DFT results

Formula & Space group & System & Method & Remark & Result & observed \\
\hline
Sr3Ti2RuO9 & P4/mmm & - & r2SCAN+rVV10 & - & magnetic moment 0.1 μB per atom & - \\
RbAg₃O₂ & P-3m1 & - & MACE-MPA-0 (machine-learned potential) & - & formation energy -0.5 eV per atom & - \\
CdZn₃S₃Se & P3m1 & biaxially strained by +4.5% in the (0001) plane & PET-OMat-S (machine-learned potential) & - & strain energy 30.62 meV per atom; avg. in-plane stress (+ = tension) 4.526 GPa & - \\
SbVAs₂F₂ & P-6m2 & - & PBE+D3(BJ) & - & density 6.015 g/cc; average nearest-neighbor distance ⟨d_NN⟩ 2.512 Å; a 2.999 Å; cell parameter along the c axis 12.78 Å; mean distance between the vanadium site and the 12 closest atoms 2.800 Å & - \\
Sb₄Se₃Te₃ & - & two-dimensional (2D) nanosheet, +1.5% in-plane biaxial strain & LAK & - & orientationally averaged effective hole mass (harmonic average) 0.760 mₑ & - \\
TaNb4N5 & P-6m2 & - & PW91 & doubtful: it includes the strain energy of another functional's geometry & formation energy -1.4 eV per atom & - \\
FeNi₃S₈ & R-3 & - & MACE-MPA-0 (machine-learned potential) & - & C44 66.14 GPa; Poisson's ratio (Hill) 0.257; longitudinal sound velocity v_l (polycrystalline) 6.517 km s⁻¹; aggregate shear-wave velocity V_S 3.728 km s⁻¹; Debye temperature derived from elastic moduli 509.6 K & - \\
SrHfCu8Ge2 & Cmmm & -2.4% biaxial strain in the (010) plane, other dimensions held & GGA-PBEsol & - & average nearest-neighbor distance ⟨d_NN⟩ 2.491 Å; smallest first-neighbour distance of strontium 2.822 Å; maximum first-shell Sr–neighbour separation r_max 2.860 Å & - \\
Ta₂HfTiO₈ & Immm & - & GGA-PBE & doubtful: it includes the strain energy of another functional's geometry & formation energy -2.9 eV per atom & - \\
YScInN₃ & Cmmm & - & GGA-PBE & - & computed VBM–CBM gap 0.6 eV & - \\
ScPb₂BiO₆ & Amm2 & - & r²SCAN & - & formation energy -1.7 eV per atom & - \\
NaLiCl₂ & P4/mmm & - & PET-MAD-S 1.6 (machine-learned potential) & - & average volume per atom 20 A^3/atom & - \\
Pt2Mo-type VNi₂ & Immm & - & GGA-PBE & doubtful: it includes the strain energy of another functional's geometry & formation energy -0.2 eV per atom & - \\
Ta2WMoS8 & Cm & - & r2SCAN+D3(BJ) & - & near-Fermi-level density of states (DOS, window half-width ≈ 0.4 eV) 0.370 states/eV per atom & - \\
Hf2HF & P-4m2 & at 6 GPa & GGA-PBE & - & near-Fermi-level density of states (DOS, window half-width ≈ 0.2 eV) 0.486 states/eV per atom; Fermi-surface average of v_F 3.364 10⁵ m/s & - \\
FeIrMn₂ & Fm-3m & - & SevenNet-0 (machine-learned potential) & - & B_0 196 GPa & - \\
NiCuAl₂ & P4/mmm & - & SevenNet-0 (machine-learned potential) & doubtful: it relaxed to a cell whose proportions differ from the given one's by over 8% & lowest optical-branch frequency at the BZ center (negative for an imaginary mode) 70.85 cm-1 & - \\
Hg6S2Se3Te & P3m1 & - & LDA & - & C44 12.27 GPa; Poisson's ratio (Hill) 0.383; longitudinal sound velocity v_l (polycrystalline) 3.057 km s⁻¹; aggregate shear-wave velocity V_S 1.330 km s⁻¹; Debye temperature derived from elastic moduli 148.0 K & - \\
CaTiO₂Te & P3m1 & - & MACE-MPA-0 (machine-learned potential) & without LO-TO splitting & highest-frequency Γ mode without LO–TO splitting 517 cm-1 & - \\
rutile-type SiO₂ & - & - & LDA & - & formation energy -3.2 eV per atom & formation enthalpy = -874.4 kJ/mol (stishovite, 298 K) \\
cubic BaZrO3 & Pm-3m & -2.25% biaxial strain in the (001) plane & LDA & - & computed minimum vertical band gap 3.249 eV & unstrained BaZrO3 (cubic perovskite, Pm-3m): smallest direct gap = 4.86 eV (UV-visible transmittance) \\
CoFe₃B₄ & Pm & biaxially strained by -3.6% in the (010) plane & LDA (VWN) & - & magnetic moment 0.4 μB per atom & - \\
Sr₂Fe₂O₅ & P4/mmm & ISPIN = 1 & r²SCAN & - & near-Fermi-level density of states (DOS, window half-width ≈ 0.2 eV) 1.391 states/eV per atom & - \\
V₂MnCoAs₂ & R3m & (11-20) in-plane biaxial strain of -4.5%, no out-of-plane cell relaxation & GGA-PBE & without LO-TO splitting & highest-frequency Γ mode without LO–TO splitting 381 cm-1 & - \\